HISS predicts that chalcopyrite ZnSiN₂ (-2% biaxial strain in the (110) plane) has a lowest optical phonon at the zone centre (negative if imaginary) of 197.1 cm⁻¹. OFR2 gives the yttrium gold silicide YAuSi in P6̄2m, no. 189 a computed band gap of 0.0 eV. r²SCAN gives the tin silicide SnSi₃ in P3m1, no. 156 (at 4 GPa) a lattice constant a of 3.959 Å, a lattice constant c of 6.593 Å, a density of 3.765 g/cm³, a mean distance to the nearest neighbour of 2.386 Å, a shortest distance from Si to its first shell of neighbours of 2.329 Å and a longest distance from Si to its first shell of neighbours of 2.562 Å. rev-vdW-DF2 gives hexagonal FeGe in P6/mmm, no. 191 (-3.6% uniaxial strain along [1-100], other dimensions held) a density of states within about 0.2 eV of the Fermi level of 0.790 states/eV per atom, a spin polarisation near the Fermi level of -53.49 % and a largest spin moment on one atom of 1.553 μB. Measurements on unstrained FeGe (P6/mmm) find an ordered moment of 1.6 μB (single crystal, for Fe, 4.2 K, single-crystal neutron diffraction). MS1 predicts that TiAu2 in I4/mmm (+2.4% uniaxial strain along [100]) has a net moment of 0.2 μB per atom. PBEsol predicts that TiTeSe₄ in C2/m, no. 12 has a density of states within about 0.2 eV of the Fermi level of 0.216 states/eV per atom. mBEEF predicts that ZrTi2SnS8 in P2/m has a computed smallest direct gap of 0.776 eV. r²SCAN gives BaSr₃Zn₂ intermetallic in P4mm, no. 99 (+1% uniaxial strain along [001]) a mean transverse strain of -0.163 %. PBEsol predicts that the lead chromium oxide Pb₂CrO₄ in I4/mmm, no. 139 (on the lattice of Ba2CrO4) has a density of states within about 0.2 eV of the Fermi level of 0.426 states/eV per atom, a spin polarisation near the Fermi level of 100 % and a largest spin moment on one atom of 1.758 μB. LAK gives the indium yttrium telluride InYTe₂ in R3m, no. 160 (remark: doubtful: it includes the strain energy of another functional's geometry) an energy of formation of -1.1 eV per atom. GAM gives ZrNb₂CN₂ in I4/mmm, no. 139 a computed band gap of 0.0 eV. PBEsol gives PbZn₃Se₃Te in R3m, no. 160 a volume of 27 Å³ per atom. r²SCAN gives the zirconium zinc silicide Zr₂ZnSi in P4/mmm, no. 123 a density of states within about 0.2 eV of the Fermi level of 0.745 states/eV per atom, a mean Fermi velocity of 4.194 10⁵ m/s, a Drude plasma energy (mean over directions) of 5.118 eV, a Drude plasma energy (in the basal plane) of 5.734 eV, a Drude plasma energy (along c) of 3.579 eV and a resistivity times mean free path, ρλ (mean over directions) of 9.646 10⁻¹⁶ Ω m². vdW-DF2 gives the mercury indium bromide HgInBr in F4̄3m, no. 216 a hole mass (harmonic mean over directions) of 0.338 m_e. CHGNet 0.3.0 (machine-learned potential) predicts that the copper platinum oxide CuPtO₃ in R3̄, no. 148 has a volume of 11 Å³ per atom. PBEsol gives the hafnium indium nitride Hf₂InN in R3m, no. 160 a bulk modulus of 155 GPa.